KMo3O6(PO4)2 (P21/m): theory against experiment

### Volume
| source | value | notes |
|---|---|---|
| r²SCAN+U | 13.84 Å³/atom | calculated |
| lab | 13.54 Å³/atom | diffraction |